{"compound": "reaction Sc(Me-amd)3(g) + 2 [AlCl3]2(g) + 4 H2(g) → Al3Sc(s) + Al(Me-amd)Cl2(g) + 2 CH3CHNCH3(g) + 2 HCN(g) + 10 HCl(g)", "system": "Me-amd: N,N'-dimethylacetamidinate", "method": "rev-vdW-DF2", "remark": "this method missed its lab check, putting depositions too far uphill", "electronic reaction energy [eV]": 16.94, "reaction free energy with each gas at 1 bar (200 °C) [eV]": 10.69, "reaction free energy with each gas at 1 bar (300 °C) [eV]": 9.50, "reaction free energy with each gas at 1 bar (400 °C) [eV]": 8.31}
{"compound": "the gas-phase ion-pair formation e⁻ + TiCl4(OMe2) → TiCl3(OMe2)⁺ + Cl⁻ + e⁻", "method": "B2GP-PLYP-D3(BJ)//ωB97X-D3(BJ)", "remark": "not checked against measurements", "thermochemical threshold energy at 0 K [eV]": 6.72}
{"compound": "gas-phase dissociative electron attachment e⁻ + Sb(OEt)2 → Sb(OEt)⁻ + OEt", "method": "CCSD(T)//ωB97X-D3(BJ)", "remark": "not checked against measurements; a structure keeps a stray imaginary mode", "thermochemical threshold energy at 0 K [eV]": 1.75}
{"compound": "Rh/Rh via interface, fcc (111) on both sides, with 3.6 F atoms/nm² at the interface", "system": "stacking from bottom to top, close-packed rows parallel, leads aligned", "method": "GGA-PBEsol", "remark": "the same calculation in r2SCAN missed its lab check; an idealized interface", "work of separation (at the weakest cut) [J/m²]": 3.23}
{"compound": "aqueous [Ga(SO3)(H2O)5]⁺ ion", "system": "octahedral, singlet, ligand bound by 1 O; ligand, in any protonation state: sulfite", "method": "B3LYP-D4/C-PCM with no outer waters", "highest harmonic wavenumber [cm-1]": 3796}
{"compound": "amorphous indium-gallium oxide (1:5 In:Ga)", "system": "O atom (bonded to 1 In and 2 Ga; 2.70 Å from the defect) at an O vacancy (charge 0; the missing O was bonded to 3 Ga; nearest metals Ga at 1.5 Å, Ga at 1.6 Å, Ga at 2.2 Å, Ga at 3.5 Å and Ga at 3.9 Å)", "method": "r²SCAN", "remark": "not checked against measurements; a learned potential made the glass; with the core hole its sign may differ", "initial-state O 1s binding-energy shift (relative to its element's mean in the defect-free film) [eV]": -0.19, "initial-state O 1s binding-energy shift (relative to the same atom without the defect) [eV]": -0.13}
{"compound": "LaCuSi", "space_group": "P63/mmc", "system": "r2SCAN-optimized geometry", "method": "r²SCAN + Boltzmann transport with a constant mean free path", "remark": "this method missed its lab check; the mean Hall coefficient's sign depends on the scattering that is assumed; so anisotropic that a polycrystal's value can lie far from the mean", "ordinary weak-field Hall coefficient at 295 K (negative if electron-like) (field along a) [×10⁻¹⁰ m³/C]": -14.1, "ordinary weak-field Hall coefficient at 295 K (negative if electron-like) (field along c) [×10⁻¹⁰ m³/C]": -2.90, "ordinary weak-field Hall coefficient at 295 K (negative if electron-like) (averaged over directions) [×10⁻¹⁰ m³/C]": -10.4}
{"compound": "otherwise H-terminated 4H-SiC(0001)", "system": "reaction C2H4(g) → C2H4* (addition to dangling bonds; one C atom bonds to each site) at two neighbouring top atoms (bare Si and bare Si), 0.98 nm² surface cell", "method": "r²SCAN+rVV10", "remark": "this method missed its lab check on barriers; a spin crossing wasn't calculated; no saddle was found", "activation barrier (from the start of the path) [eV]": 0.00}
{"compound": "[Mn(C6H5O7)(H2O)4]⁻(aq)", "system": "octahedral, sextet, ligand bound by 2 carboxyl O, protonated at alcohol O; ligand, in any protonation state: citrate", "method": "B3LYP-D4/C-PCM with no outer waters", "shortest bond length from Mn to the ligand's carboxyl O [Å]": 2.120, "longest bond length from Mn to the ligand's carboxyl O [Å]": 2.180, "shortest bond length from Mn to water [Å]": 2.198, "longest bond length from Mn to water [Å]": 2.282}
{"compound": "N on O's site in amorphous In-Zn oxide (In:Zn = 2:1)", "system": "mean over sites, Fermi level at the conduction band minimum, against ½N2 and ½O2", "method": "r²SCAN", "remark": "a learned potential made the glass; not checked against measurements, and a related check on crystals missed", "formation energy (charge +1) [eV]": 4.77, "formation energy (charge -1) [eV]": 4.59}
{"compound": "the gas-phase dissociation PtBr(CO)⁻ → Pt(CO)⁻ + Br", "method": "ωB97M-V//ωB97X-D3(BJ)", "remark": "not checked against measurements; unsure, as CCSD(T) disagrees; includes a large, rough spin-orbit shift", "dissociation energy at 0 K [eV]": 5.11}
{"compound": "amorphous SiO2 with 4.1 F per nm²", "system": "etch step (*O)SiF3 + HF(g) + NH3(g) → *OH + NH3(g) + SiF4(g) (HF breaking the last Si-O back bond, with NH3 as the proton's relay; once the site has reacted with 1 HF), at the Si that starts bonded to F at 1.56, F at 1.57, F at 1.57 and O at 1.61 Å, whose 1.61 Å bond breaks, 1.45 nm² cell", "method": "RPBE//r²SCAN+rVV10", "remark": "r2SCAN+rVV10 missed its lab check on barriers; a barrierless path may exist; a higher saddle may lie on the way; a lower adsorbed state, with the proton already passed, may exist; one patch of a glass that a learned potential made; one site of one small amorphous model; the saddle covers only a later part of the step; the surface is metastable, as it has a lower form", "activation barrier (from the adsorbed state) [eV]": -0.05, "overall barrier (largest rise from any state to a later one, desorption included) [eV]": 0.24}
{"compound": "hafnium lead carbide (Hf2PbC)", "space_group": "P63/mmc", "method": "r²SCAN", "lattice constant a [Å]": 3.369, "lattice constant c [Å]": 14.598, "experimental value": "a = 3.358 Å (powder)"}
{"compound": "Si(NH2)(OH)2-NHSiH3 + H3PO4 reaction in water (Si–N bond breaking, silicon nitride cluster model)", "system": "plus 3 explicit H2O, etchant conc. 1 M, proceeding associatively", "method": "ωB97M-V/C-PCM//B3LYP-D4", "remark": "this method missed its lab check; probably overstates the barrier, as another protonated group would leave first; ωB97M-V's Si-N barriers are far below those from measured etch rates", "Gibbs energy barrier at 25 °C (largest rise from the reactants or any minimum reached first) [kJ/mol]": 39.6, "log10 of the Eyring rate per bond in s⁻¹ (25 °C, 1 mol/L of etchant)": 5.9}
{"compound": "pentascandium octachloride (Sc5Cl8)", "space_group": "C2/m", "method": "rev-vdW-DF2", "remark": "not checked against measurements; has imaginary modes; open d shells are described poorly without a U", "harmonic free energy of formation at 200 °C (from solid Sc and Cl2 gas at 1 bar) [eV/atom]": -1.710, "harmonic free energy of formation at 300 °C (from solid Sc and Cl2 gas at 1 bar) [eV/atom]": -1.661, "harmonic free energy of formation at 400 °C (from solid Sc and Cl2 gas at 1 bar) [eV/atom]": -1.613}
{"compound": "reaction HI* → H* + I* on Al-terminated θ-CuAl2(001) precovered with 10.9 F per nm²", "system": "surface cell area 1.46 nm²", "method": "rev-vdW-DF2", "remark": "this method missed its lab check on clean surfaces' barriers; the layer has a lower arrangement that the search missed; the surface itself rearranges; counts from the reactant's rearranged layer; the top may be too high, as its layer is in a higher form than the reactant's; the search may have missed a lower arrangement of the layer; may include a further rebuilding of the surface; only an estimate, as no saddle converged; the top lies below the separated reactants or products", "energy of the transition state less that on the clean surface, both relative to the gas [eV]": 0.22}
{"compound": "bare platinum(111)", "system": "MoO2Cl2 adsorbed on a full inhibitor layer of (dimethylamino)trimethylsilane (bound by SiMe3(NMe2) → SiC5H14N* + ½ H2; 1.8 per nm²), 10 Pa gas pressure, 1.67 nm² cell", "method": "transition-state theory on optB88-vdW//r²SCAN+rVV10", "remark": "not checked against measurements; with estimated vibrations", "log10 of the equilibrium fractional coverage by the intact molecule, ignoring reactions (400 °C)": -7.9}
{"compound": "indium gallium zinc oxide (InGaZnO4)", "space_group": "P2/m", "system": "F interstitial, ordered cation arrangement, net magnetization 1 μB (q = 0), 0 μB (q = -1)", "method": "r²SCAN", "remark": "this method missed its lab check", "transition level above valence band (0/-1) [eV]": 0.14, "transition level below conduction band (0/-1) [eV]": 1.65}
{"compound": "the reaction Mo((CH3)3CN)2(N(CH3)2)2* → Mo((CH3)3CN)2(CH3NCH2)(N(CH3)2)* + H* on Mo(110) precovered with 11.4 Si per nm²", "system": "1.75 nm² cell", "method": "harmonic transition-state theory on r²SCAN+rVV10//rev-vdW-DF2", "remark": "the same calculation in rev-vdW-DF2 missed its lab check on clean surfaces' barriers; the barrier may be too high, as the path starts above the reactants' lowest state; may be too fast, as any rise to the separated fragments isn't counted", "log10 of the reaction probability per collision from the gas (300 °C)": 0.0}
{"compound": "amorphous indium gallium oxide (In:Ga = 1:1 in atomic ratio) with interstitial hydrogen", "system": "180-atom cell, configuration 5", "method": "HSE06 (relaxed in HSE06) + transition-state theory with r²SCAN prefactors", "remark": "a learned potential made the glass; the activation energy is too high, to judge by measurements", "log10 of the defect's diffusivity in cm²/s (charge +1, at 100 °C)": -19.0, "log10 of the defect's diffusivity in cm²/s (charge +1, at 200 °C)": -15.1, "log10 of the defect's diffusivity in cm²/s (charge +1, at 300 °C)": -12.5, "log10 of the defect's diffusivity in cm²/s (charge +1, at 400 °C)": -10.7}
{"compound": "interstitial N at an asymmetric Σ75 (3 -4 0)/(2 -11 10) GB in fcc Cu, 52.2°", "system": "number 82 of 90 candidate sites, most stable first, ranked by a machine-learned force field, solute areal density 1.04 nm⁻²", "method": "r²SCAN", "shortest N-Cu distance [Å]": 1.88, "Bader charge of the N solute [e]": -1.17, "Voronoi volume of the N solute [Å³]": 8.4}
{"compound": "aminated m-HfO2(001) with 3.8 bridging NH2/nm² and 3.8 bridging OH/nm²", "system": "surface Hf atom (bonded to 5 O and N, and to N of the adsorbate; 1.1 Å below the adsorbate-free surface's top heavy atom) beside the adsorbed product of the step N-H* + Hf(NMe2)4 → N-Hf(NMe2)3* + HNMe2, surface concentration Γ = 0.95 nm⁻²", "method": "r²SCAN on r²SCAN+rVV10 geometries", "remark": "the surface is metastable, as it has a lower form; the product may have lower forms", "Bader charge of Hf (ground state) [e]": 2.60, "Bader charge of Hf (with the core hole, counting its charge) [e]": 2.70}
{"compound": "hafnium(IV) silicate (HfSiO4)", "space_group": "I41/amd", "system": "Mg interstitial, lowest-energy state along the hop path", "method": "HSE", "remark": "not checked against measurements", "lowest principal value of the elastic dipole (positive if it expands the crystal) (charge +2, Fermi level at the valence band top) [eV]": 6.3, "middle principal value of the elastic dipole (positive if it expands the crystal) (charge +2, Fermi level at the valence band top) [eV]": 9.8, "highest principal value of the elastic dipole (positive if it expands the crystal) (charge +2, Fermi level at the valence band top) [eV]": 18.3}
{"compound": "fluorinated bixbyite In2O3(111), with 10.1 F per nm²", "system": "surface F atom (bonded to 2 In; 0.5 Å below the surface's top heavy atom; one of 9 alike)", "method": "PBEsol ΔSCF on r²SCAN+rVV10 geometries", "remark": "its lab check passed, but had no case like this; one of several forms of this termination", "core-level F 1s binding energy (from the vacuum level, calibrated to one measured line) [eV]": 690.23}